Simulation summary

ScAlO₃ (space group R32, No. 155) by HSE06 -> computed direct band gap 6.366 eV
MgCdS₂ (space group R3̄m, No. 166), (0001) biaxial strain, ε = -0.75% by GGA-PBE -> computed direct band gap 1.591 eV
YScN₂ (space group P4/mmm, No. 123), +1.6% axial strain in the [110] direction by PBE0 -> computed direct band gap 1.692 eV
rhombohedral KNbO₃, +1% axial strain in the [0001] direction by HSE06@PBE -> computed direct band gap 5.274 eV
K₂LiInCl₆ (space group P4/mmm, No. 123) by HSE06@PBE -> computed direct band gap 2.946 eV
cubic perovskite BaTiO₃ by TPSS -> computed direct band gap 1.957 eV [observed: band gap = 3.41 eV (thermal gap from high-temperature equilibrium conductivity (above 600 C), conductivity minimum vs PO2)]
Ge₅Si₃ (space group P3m1, No. 156) by HSE06 -> computed direct band gap 0.886 eV
MgSiO3 (space group R32) by r²SCAN -> computed direct band gap 5.915 eV [observed: MgSiO3 (enstatite, Pbca): band gap = 8.8 eV (300 K, normal-incidence specular reflectance)]
rutile TiO₂, +3% axial strain along [001] at fixed cross-section by PW91 -> computed direct band gap 1.794 eV [observed: unstrained TiO2 (rutile, P42/mnm): smallest direct gap = 3.2 eV]
ZrNF (space group F-43m), +0.5% uniaxial strain along [001] by GGA-PBEsol -> computed direct band gap 3.695 eV
GaInO₃ (space group Cm, No. 8) by HSE06 -> computed direct band gap 2.776 eV [observed: GaInO3 (β-Ga2O3 type, C2/m): band gap = 3.3 eV (approximate)]
rock-salt NaCl (space group Fm-3m), +1.5% uniaxial strain along [111] by HSE06@PBE -> computed direct band gap 6.439 eV [observed: unstrained NaCl (Fm-3m): band gap = 8.9 eV]
ZrPtSe4 (space group P2/m), +1.12% shear strain between [001] and [010] by r2SCAN+rVV10 -> computed direct band gap 0.801 eV
LuScSi₂O₇ (space group C2, No. 5), (010) biaxial strain, ε = +0.8% by B3LYP -> computed direct band gap 7.068 eV
SrPbTi₂O₆ (space group I4̄2m, No. 121), (001) biaxial strain, ε = +3% by vdW-DF-cx -> computed direct band gap 1.816 eV
InGaPAs (space group I2₁2₁2₁, No. 24), -1.5% axial strain in the [010] direction by GGA-PBEsol -> computed direct band gap 0.339 eV
HgZnSeTe (space group P2, No. 3), (001) biaxial strain, ε = -3% by GGA-PBEsol (remark: doubtful: the gap is so narrow that the bands may be crossed or inverted) -> computed direct band gap 0.485 eV
YYbAl₂O₆ (space group P3̄m1, No. 164), shear strain of +2.4% between the [11̄00] and [0001] directions by PBE0 (remark: 4f levels left out) -> computed direct band gap 6.484 eV
SiO₂ (space group I4₁/amd, No. 141) by HSE06+D3(BJ) -> computed direct band gap 8.957 eV [observed: SiO2 (P42/mnm): optical gap = 8.75 eV (single crystal, 290 K, optical absorption threshold)]
Sr2TiSnO6 (space group P4/mmm) by r²SCAN -> computed direct band gap 2.810 eV
In₂Ga₄Se₃S₃, two-dimensional structure, uniaxially strained by +6% along a shortest lattice vector by HSE06@PBE -> computed direct band gap 2.415 eV
TiS₂ (space group P4₂/nmc, No. 137) by HSE06 -> computed direct band gap 0.836 eV
RbKSn₂O₃ (space group R3̄m, No. 166), (0001) biaxial strain, ε = -1% by HSE06@PBE -> computed direct band gap 1.575 eV
YScTa₂O₈ (space group P2, No. 3), (010) biaxial strain, ε = +0.75% by r²SCAN -> computed direct band gap 4.655 eV
PbGeSe₂ (space group P4mm, No. 99) by rVV10 (remark: doubtful: the gap is so narrow that the bands may be crossed or inverted) -> computed direct band gap 0.624 eV
MgGe₂Br₆ (space group P3̄m1, No. 164) by HSE06 -> computed direct band gap 3.126 eV
rhombohedral GeSe by rSCAN (remark: doubtful: it relaxed to a cell whose proportions differ from the given one's by over 8%) -> computed direct band gap 0.634 eV [observed: GeSe (Pnma): smallest direct gap = 1.15 eV (single crystal, room-temperature absorption)]
InBP₂ (space group R3m, No. 160), (0001) biaxial strain, ε = +2% by PBE+D3 (remark: doubtful: the gap is so narrow that the bands may be crossed or inverted) -> computed direct band gap 0.144 eV
Ge₂SiN₄ (space group Cc, No. 9), (001) biaxial strain, ε = -1.5% by PBE0@PBE -> computed direct band gap 5.159 eV
GeSi₇C₈ (space group P3m1, No. 156), shear strain of +1.5% between the [11̄00] and [0001] directions by GGA-PBE -> computed direct band gap 3.299 eV
LiBiF₆ (space group R3̄, No. 148) by HSE06@PBE -> computed direct band gap 5.084 eV
Y₃In₅N₈ (space group Cmm2, No. 35) by HSE03 -> computed direct band gap 1.927 eV